Simulation summary

## CaCdZnS3 (space group P3m1, trigonal), (0001)-plane biaxial strain: +2%, cell clamped out of plane
vdW-DF-C09 results
strain energy Es: 7.129 meV/atom
average in-plane normal stress (+ tensile, − compressive): 2.221 GPa

## BaPbTi2O6 (space group P4/mmm, tetragonal), (001)-plane biaxial strain: -2.25%, cell clamped out of plane
LAK results
remark: doubtful: it includes the strain energy of another functional's geometry
strain energy Es: 56.92 meV/atom

## In4SbBi3 (space group Pmma, orthorhombic), applied [100]–[001] shear of +6.75%
LDA (VWN) results
theoretical electronic band gap: 0.00 eV

## BeTe3 (space group P-421m, tetragonal)
PBEsol results
remark: doubtful: the cell is unstable against strain in DFT
Young's modulus E in the Hill approximation: 25.58 GPa
νH: 0.356

## LaCo2B2 (space group I4/mmm, tetragonal)
PBE results
volume per atom: 13.3 Å3/atom

## Ti7V (space group P-6m2, hexagonal), biaxially strained by +2% in the (0001) plane
GFN1-xTB (tight binding) results
strain energy Es: 12.85 meV/atom
average in-plane normal stress (+ tensile, − compressive): 4.971 GPa

## IrMoO5 (space group Amm2, orthorhombic), biaxially strained by +1.5% in the (001) plane
PBE results
unit-cell parameter a: 3.841 Å
b-axis length: 4.003 Å
c-axis length: 12.40 Å
D_calc: 6.413 g/cc
mean NN distance: 1.916 Å
smallest first-neighbour distance of oxygen: 1.782 Å

## SbVP2Cl2 (space group P-6m2, hexagonal)
PBE+D3(BJ) results
volume per atom: 21.7 Å3/atom

## LaNbO4 (space group Cmmm, orthorhombic)
RPBE results
remark: doubtful: it includes the strain energy of another functional's geometry
formation energy per atom: -2.78 eV per atom

## SnSi3 (space group Fmm2, orthorhombic), applied [100]–[001] shear of +5.4%
LDA results
strain energy Es: 9.146 meV/atom
shear stress component: 2.262 GPa

## FeIr2Sn3 (space group Cmmm, orthorhombic)
MACE-MPA-0 (machine-learned potential) results
formation energy per atom: -0.13 eV per atom

## Nb3AlN4 (space group P-6m2, hexagonal)
PET-OMat-S (machine-learned potential) results
c11: 538.5 GPa
c12: 168.2 GPa
c13: 119.0 GPa
c33: 755.2 GPa
c44: -660.2 GPa

## Sr4ZrO6 (space group R-3c)
PBEsol results
volume per atom: 15.4 Å3/atom

## PdNi3GeSi3 (space group Pm, monoclinic), under an applied pressure of 4 GPa
PBE results
volume per atom: 13.0 Å3/atom

## CdSnO3 (space group R32), +3% biaxial strain in the (11-20) plane
LDA results
remark: doubtful: the gap is so narrow that the bands may be crossed or inverted
theoretical electronic band gap: 0.13 eV
experimental value: unstrained CdSnO3 (Pnma): band gap 3.0 eV (powder)

## SrRu2ZrO6 (space group R32), on the lattice of SrFe2ZrO6
PBEsol results
mean NN distance: 1.990 Å
average Ru-site bond length (6 nearest neighbors): 1.962 Å

## Li4MnCo3O8 (space group R-3m), -3% biaxial strain in the (0001) plane
PET-OMat-S (machine-learned potential) results
strain energy Es: 17.75 meV/atom
average in-plane normal stress (+ tensile, − compressive): -11.87 GPa

## GaAlO3 (space group R3, rhombohedral)
PBEsol+D3(BJ) results
remark: doubtful: it includes the strain energy of another functional's geometry
total energy with respect to the R32-ordered phase: -0.604 meV/atom

## C15 Laves phase BaPd2 (space group Fd-3m)
r2SCAN results
remark: doubtful
near-Fermi-level density of states (DOS, window half-width ≈ 0.2 eV): 0.174 states/eV per atom

## NbWS4, ultrathin sheet, in-plane strain: -1.5%, biaxial
PBE results
electron work function: 5.89 eV

## WMoN (space group R3m)
PET-OMAD-S (machine-learned potential) results
volume per atom: 11.7 Å3/atom

## AlGa2N2As (space group I-4m2, tetragonal)
PBE results
near-Fermi-level density of states (DOS, window half-width ≈ 0.2 eV): 0.073 states/eV per atom

## In2GaN3 (space group P3m1)
r2SCAN results
theoretical lowest direct bandgap: 0.248 eV

## MgSn3O4 (space group P4mm, tetragonal), under an applied pressure of 1.5 GPa
HSE06@PBE results
theoretical electronic band gap: 1.33 eV

## SnTi3CGe3 (space group Cm, monoclinic)
PBE results
formation energy per atom: -0.11 eV per atom

## fcc Er
PET-OMat-S (machine-learned potential) results
remark: not the ground state
bulk elastic modulus: 38 GPa
experimental value: Er (hcp, P63/mmc): bulk modulus 44.913 GPa (adiabatic)

## orthorhombic BaI2, biaxially strained by +4.5% in the (001) plane
r2SCAN results
lowest q = 0 optical phonon frequency ν_opt (minus sign if imaginary): 19.03 cm^-1

## tetragonal NaTaO3 (space group P4/mbm)
PBEsol results
theoretical electronic band gap: 2.26 eV
experimental value: NaTaO3 (orthorhombic, Pnma): band gap 4.1 eV (direct)

## B2 NiGa (space group Pm-3m, cubic)
PBEsol results
volume per atom: 11.9 Å3/atom
experimental value: volume 12.09 Å³/atom (diffraction)

## Hg4ZnS5 (space group R3m)
Stillinger-Weber (force field) results
remark: without LO-TO splitting
highest Γ-point phonon frequency: 442 cm^-1

## monoclinic NiP2
r2SCAN results
theoretical lowest direct bandgap: 0.571 eV
experimental value: band gap 0.5 eV (monoclinic, polycrystal, thermal gap, extrapolated to 0 K, resistivity versus temperature)

## FeNi2B3 (space group C2/m, monoclinic), applied [100]–[010] shear of +1.5%
MACE-MPA-0 (machine-learned potential) results
strain energy Es: 0.747 meV/atom
shear stress component: 2.019 GPa